Crystal & Space group & Case & Method & Remark & Computed band gap [eV] & experiment \\
\hline
AgNi2AlO4 & I-42m & +2.4% biaxial strain in the (110) plane & DFT-HSE06 & - & 2.06 & - \\
Rb2AsPSe6 & Imm2 & - & DFT-HSE06 & - & 1.43 & - \\
niobium monoarsenide & I41md, no. 109 & +3.6% shear strain between [100] and [001] & DFT (LDA) & - & 0.00 & unstrained NbAs (I41md): band gap 0 eV (metallic, no gap) \\
ZrTaC2 & P4mm, no. 99 & on the lattice of TiTaC2 & DFT-HSE06 & - & 0.00 & - \\
CoRh & Amm2, no. 38 & - & HSE12 & doubtful: the cell isn't fully relaxed & 0.00 & - \\
tellurium(VI) oxide & P6322, no. 182 & - & DFT-HSE06 & - & 1.85 & TeO3 (VF3-type rhombohedral (phase I, beta-TeO3), R-3c): band gap 3.25 eV (powder) \\
SrPbBr4 & P2/m, no. 10 & - & DFT (LDA) & - & 2.97 & - \\
NbAsP & P-1 & - & DFT-HSE06 & - & 0.00 & - \\
Pt9Al2Sn & P-3m1, no. 164 & - & DFT-r2SCAN & - & 0.00 & - \\
Ta2WRu3 & Amm2, no. 38 & - & DFT-HSE06 & - & 0.00 & - \\
Ta2AlC MAX phase & P63/mmc & -1% biaxial strain in the (11-20) plane & LAK & - & 0.00 & unstrained Ta2AlC (211 MAX phase, P63/mmc): band gap 0 eV (a metal, no gap) \\
NbRuIrMo & Pmmm, no. 47 & - & DFT (LDA) & - & 0.00 & - \\